(0 1 0) Nb2ThO7 surface [Cmcm] by r2SCAN => ionization energy 8.00 eV
NiSi3P4 [I-42m] by r2SCAN+rVV10 => volume per atom 17.2 A^3/atom [expt.: volume 17.22 Å³/atom (diffraction)]
Ho2WO6 [P2/c] by r2SCAN (on a learned potential's structures, which DFT didn't relax again where its forces were small, with any size correction from that potential's own relaxations) => lowest energy barrier for long-range migration of interstitial H 0.524 eV
Sn2In2Ba3 [Immm] by r2SCAN => elastic shear modulus 20 GPa, Young's modulus (Y) 49 GPa
Sc5Rh2Ga4 [Pbam], (041) surface by r2SCAN => work function Φ 3.72 eV
Ge2AsTe3 [Immm] by r2SCAN+rVV10 (remark: with most of the surface rearranged) => elongation ratio of the Wulff shape 1.05, flatness of the crystal's equilibrium form 1.396, percentage area of the main crystallographic form in the equilibrium habit 75 %, weighted surface energy of the Wulff shape 0.17 J/m2, formation energy E_f of 5 nm NPs 0.097 eV/atom, particle sphericity from the Wulff construction 0.86
Mo15SnCa16O48 [P-1] by r2SCAN+U => heat of formation -2.63 eV/atom
Na5GeAs3 [P21/c] by r2SCAN => volume per atom 23.3 A^3/atom [expt.: volume 23.53 Å³/atom (diffraction)]
InGa7N8 [Cm] by r2SCAN => theoretical density 6.23 g/cc, ΔE vs. competing phases 29 meV atom⁻¹, E_coh per atom 4.32 eV/atom
SrCu [P63/mmc] by r2SCAN+rVV10 => elastic shear modulus 11 GPa, Young's modulus (Y) 30 GPa
Ba2CaSeO6 [Fm-3m] by HSE06 => calculated smallest direct band-gap energy Eg,dir 4.26 eV, calculated band gap including spin-orbit coupling 4.26 eV
SnRh4Sb3 [Pm] by r2SCAN+rVV10 => elastic shear modulus 66 GPa, Young's modulus (Y) 172 GPa
(0 1 1) CuZr3S surface [Cmcm] by r2SCAN => surface energy per unit area 1.56 J/m2
ordered InTe0.5Se0.5 [P-6m2] by r2SCAN => B0 17 GPa
FeMg7Si4O16 [P-1] by r2SCAN+U => volume per atom 10.4 A^3/atom
chalcopyrite copper aluminum sulfide by HSE06 => volume per atom 18.7 A^3/atom [expt.: volume 18.57 Å³/atom (diffraction)]